Simulation summary

Calculations on the cesium indium bromide Cs₂InBr₅ (P4/mmm) with B3LYP yield a calculated band gap of 3.23 eV.
Calculations on CaLa₂Ni₂ intermetallic (Cmmm) with vdW-DF-cx yield a calculated band gap of 0.00 eV.
Calculations on the (001) surface of CsGaSe2 (C2/c) (11.3 Å film) with HISS yield a calculated band gap of 3.66 eV.
Calculations on Ag₂AlBO₄ (I-4) with r2SCAN+rVV10 yield a calculated band gap of 1.30 eV.
Calculations on a laurionite-type SrHOI(010) slab (4.2 Å film) with HSE12+SOC yield a calculated band gap of 5.14 eV.
With HISS, we obtain for the (10-11) surface of CuAl4 (R-3m) (12.1 Å film) a calculated band gap of 0.00 eV.
With LDA, we obtain for a (11-20) surface slab of sodium titanium disulfide (about 10 Å thick, with Li for the outermost Na) a calculated band gap of 0.00 eV.
With HSE06, we obtain for a dibarium silicate(010) slab (P2₁/m) (11.4 Å film) a calculated band gap of 4.80 eV.
Calculations on SrZrPI (R3m) with HSE06 yield a calculated band gap of 0.00 eV.
With HSE06, we obtain for an ordered Cd₀.₄Hg₀.₄Zn₀.₂S(010) slab (Cm) (8.1 Å film) a calculated band gap of 2.23 eV.
With LDA, we obtain for the (100) surface of ZrNbSb (Pnma) (14.7 Å film) a calculated band gap of 0.00 eV.
Calculations on the scandium germanide ScGe₃ (P6₃/mmc) with HSE06 yield a calculated band gap of 0.00 eV.
With r2SCAN+D3(BJ), we obtain for a sheet of SnTeS4 (P2/m) (4 layers) a calculated band gap of 0.95 eV.
In experiments on MgZn2O3 (alloy, P63mc), the band gap is 3.99 eV (film, optical transmission). With HISS, we obtain for the (11-20) facet of magnesium zinc oxide MgZn₂O₃ (P-3m1) (7.5 Å film) a calculated band gap of 2.83 eV.
Calculations on the rubidium selenide RbSe (P-62m) with PBE0 yield a calculated band gap of 2.63 eV.
Calculations on the (010) facet of vanadium tungsten molybdenum silicide VWMo₂Si₈ (Cmm2) (3.9 Å film) with HISS+SOC yield a calculated band gap of 0.00 eV.